Simulation summary

Within DFT-r2SCAN, Nb3W3Mo2 (space group Cmm2, no. 35) (+3% strain along the [100] axis, no transverse cell relaxation) is found to have a calculated energy band gap of 0.00 eV.
Within DFT-HSE06, W5MoN6 (space group P3m1) (+2% biaxial strain in the (0001) plane) is found to have a calculated energy band gap of 0.00 eV.
Within DFT (LDA), SrCuSeF (space group P4/nmm, no. 129) (under biaxial strain of +0.75% in the (001) plane) is found to have a calculated energy band gap of 1.03 eV. Experiment gives SrCuSeF (P4/nmm) a band gap of 2.8 eV (film, UV-vis-NIR optical transmission).
Within DFT (LDA), CrPt5 (space group P4/mmm) (+1% biaxial strain in the (001) plane, other dimensions held) is found to have a calculated energy band gap of 0.00 eV.
Within HISS, Fe2Ir4Pt3 (space group C2/m) (remark: not the ground state) is found to have a calculated energy band gap of 0.00 eV.
Within DFT (LDA), CuFe2Si (space group Fm-3m) is found to have a calculated energy band gap of 0.00 eV.
Within SCAN0, Ac2SiI2 (space group P-3m1) is found to have a calculated energy band gap of 1.59 eV.
Sr4PbSe5 (space group I4/mmm, no. 139) (fixed Sr4PbS5 cell) was studied in DFT-HSE06, where its calculated energy band gap equals 1.57 eV.
Within DFT-HSE06, ordered Hg0.4Cd0.6Te (space group R3m, no. 160) is found to have a calculated energy band gap of 0.70 eV.
YInTa2O8 (space group P2, no. 3) was studied in DFT-PBEsol, where its calculated energy band gap equals 3.57 eV.
Within DFT (LDA), C10H5Cl2NO2 (space group P-1, no. 2) (under an applied pressure of 1 GPa) is found to have a calculated energy band gap of 2.76 eV.
Ba2VO3H (space group Immm, no. 71) was studied in DFT-r2SCAN, where its calculated energy band gap equals 1.09 eV.
FeSnNi6 (space group P4/mmm, no. 123) was studied in SOGGA, where its calculated energy band gap equals 0.00 eV.
Within DFT-HSE06, SrAg2GeS4 (space group Pmn2_1, no. 31) (under biaxial strain of +1.5% in the (100) plane) is found to have a calculated energy band gap of 2.51 eV. As measured, unstrained SrAg2GeS4 (tetragonal Ag2BaGeS4 type, I-42m) has a band gap of 1.73 eV (powder, diffuse reflectance).
Sc2ZrAs3 (space group I4/mmm) was studied in DFT (LDA), where its calculated energy band gap equals 0.00 eV.
Ni3S (space group C2/m, no. 12) (under an applied pressure of 15 GPa) was studied in optB88-vdW, where its calculated energy band gap equals 0.00 eV.